Simulation summary

Compound	Space group	System	Functional	Remark	Result	experiment
Ir2BC	P-6m2	-	r2SCAN meta-GGA	-	DOS near E$_{F}$ (about ±0.4 eV) 0.414 states/eV per atom	-
MnB2GeO6	R-3	spins ferromagnetic	mTASK	doubtful	hole eff. mass (directional harmonic avg.) 3.128 mₑ	-
Cr$_{2}$MoVN$_{4}$	P-6m2	-	HSE06 hybrid DFT	-	volume 8.5 Å^3/atom	-
AgGaP2Se6	P-31c	+1% biaxial strain in the (0001) plane	r2SCANh	-	theoretical E$_{g}$ 1.43 eV	unstrained AgGaP2Se6 (β, trigonal): band gap 1.91 eV
Sc$_{3}$AsS$_{3}$	Cm	-	r2SCAN meta-GGA	-	strong-absorption onset (α = 10 μm⁻¹) 2.751 eV; power reflection coefficient at 589 nm 23.00 %; RI at 589 nm 2.843; extinction coefficient κ (λ = 589 nm) 0.007; RI at 193 nm 1.361; extinction coefficient κ (λ = 193 nm) 1.296	-
Si$_{4}$CGe$_{3}$	P3m1	-	SevenNet-l3i5 (machine-learned potential)	-	volume 18.9 Å^3/atom	-
SrHOCl	P6$_{3}$mc	+0.75% biaxial strain in the (11-20) plane	MS-PBEl	doubtful	hole eff. mass (directional harmonic avg.) 4.775 mₑ	-
SbCuTe$_{2}$	P2$_{1}$/m	on the lattice of NbCuTe2	r2SCAN meta-GGA	-	mean NN distance 2.596 angstrom; mean distance d$_{avg}$ of the 9 nearest atoms from the Sb site 3.111 angstrom	-
Fe$_{7}$Ni$_{2}$	P-3m1	-	PET-OMat-S (machine-learned potential)	without LO-TO splitting	ω$_{max}$(Γ) 265 1/cm	-
LaYO$_{2}$Te	I4mm	-2.4% biaxial strain in the (001) plane	SevenNet-0 (machine-learned potential)	-	energy difference ΔE with respect to the unstrained lattice 11.55 meV atom⁻¹; average of the two in-plane principal stresses (tension taken as positive) -3.691 GPa	-
vanadium dioxide	I4$_{1}$/amd	-	r2SCAN meta-GGA	-	volume 10.8 Å^3/atom	VO2 (P21/c): volume 9.79 Å³/atom (diffraction)
Ru$_{2}$PtNiAl$_{4}$	P4mm	-	HSE06 hybrid DFT	-	DOS near E$_{F}$ (about ±0.2 eV) 0.237 states/eV per atom	-
GaScN$_{2}$	P-3m1	-	HSE06+D3	-	theoretical E$_{g}$ 3.19 eV	-
Ag$_{5}$Zn$_{2}$	I4/mmm	-	r2SCAN+SOC	-	DOS near E$_{F}$ (about ±0.2 eV) 0.252 states/eV per atom	-
CsAgRuCl$_{6}$	P312	-	MACE-MPA-0 (machine-learned potential)	without LO-TO splitting	ω$_{max}$(Γ) 304 1/cm	-
CsCl-type CoFe	-	-	DFT-LDA	-	volume 10.6 Å^3/atom	volume 11.66 Å³/atom (diffraction)
Ag4Ga4SeSTe6	#6	cell parameters taken from In4Ga4SeSTe6	BEEF-vdW	-	DOS near E$_{F}$ (about ±0.4 eV) 0.316 states/eV per atom	-
Cs$_{2}$HI	P4/mbm	+0.5% biaxial strain in the (001) plane	DFT (PBEsol)	-	electron effective mass 0.60 mₑ	-
Fe$_{2}$Co$_{3}$Pd$_{2}$	C2/m	-	HSE12s	-	theoretical E$_{g}$ 0.00 eV	-
Mn$_{5}$Ir$_{4}$	I4/mmm	at 3 GPa	r2SCAN meta-GGA	not the ground state	theoretical E$_{g}$ 0.00 eV	-
LaZn$_{2}$GeSb	P4/nmm	-	PET-OMat-S (machine-learned potential)	-	volume 23.1 Å^3/atom	-
Ta6InBi	Pm-3	-	WC	-	DOS near E$_{F}$ (about ±0.2 eV) 1.224 states/eV per atom	-
MoMnCo$_{6}$	P-6m2	-	r2SCAN meta-GGA	doubtful	volume 11.4 Å^3/atom	-
Li$_{2}$Sn$_{2}$Se$_{3}$	C2/m	-	r2SCAN meta-GGA	-	bulk modulus B 23 GPa	-